Calculated properties

## Sc3InGa2N6 in R3
DFT (PBE) results
one-third of the trace of the high-frequency dielectric tensor: 6.777
direction-averaged n(0): 2.603

## Cd3Mg2ZnTe6 in P31m
DFT (PBEsol) results
remark: doubtful
one-third of the trace of the high-frequency dielectric tensor: 7.432
direction-averaged n(0): 2.726

## ZnAlGaSe4 in I-4
DFT (r2SCAN) results
one-third of the trace of the high-frequency dielectric tensor: 6.145
direction-averaged n(0): 2.479

## SnHf2SiO8 in Pm
DFT (PBEsol) results
one-third of the trace of the high-frequency dielectric tensor: 4.463
direction-averaged n(0): 2.113

## Ga3Al2BP6 in Cm
DFT (PBE) results
one-third of the trace of the high-frequency dielectric tensor: 9.960

## LiH2OCl in Cmcm
DFT (PBEsol) results
one-third of the trace of the high-frequency dielectric tensor: 2.762
direction-averaged n(0): 1.662
measured: LiH2OCl (tetragonal, P42/nmc): refractive index = 1.63 (at 589 nm)

## Li2TaNbO6 in R3
DFT (PBEsol) results
one-third of the trace of the high-frequency dielectric tensor: 5.379
direction-averaged n(0): 2.319
birefringence Δn (ne − no): 0.004

## γ-GeSi2N4
DFT (PBEsol) results
one-third of the trace of the high-frequency dielectric tensor: 5.712
direction-averaged n(0): 2.390
birefringence Δn (ne − no): 0.000

## Zn4Te3Se in P-43m
DFT (PBEsol) results
remark: doubtful
one-third of the trace of the high-frequency dielectric tensor: 8.844
direction-averaged n(0): 2.974

## Na3OBr in Pm-3m
DFT (PBEsol) results
one-third of the trace of the high-frequency dielectric tensor: 3.267
direction-averaged n(0): 1.807
birefringence Δn (ne − no): 0.000

## Na4Mg2Se3S in Fmm2
DFT (PBEsol) results
one-third of the trace of the high-frequency dielectric tensor: 3.842
direction-averaged n(0): 1.960

## α-quartz GeO2
DFT (PBEsol) results
one-third of the trace of the high-frequency dielectric tensor: 3.176
measured: GeO2 (P42/mnm): electronic permittivity = 4.1 (in the basal plane)

## Mg2STe in P3m1
DFT (PBEsol) results
one-third of the trace of the high-frequency dielectric tensor: 5.057
direction-averaged n(0): 2.249
birefringence Δn (ne − no): 0.028

## KBiO3 in R-3
DFT (PBE) results
one-third of the trace of the high-frequency dielectric tensor: 4.173
direction-averaged n(0): 2.043

## Al3InN4 in Pmmm
DFT (PBEsol) results
one-third of the trace of the high-frequency dielectric tensor: 6.117

## ScGaBi2O6 in R3
DFT (PBE) results
one-third of the trace of the high-frequency dielectric tensor: 6.058
direction-averaged n(0): 2.461
birefringence Δn (ne − no): -0.088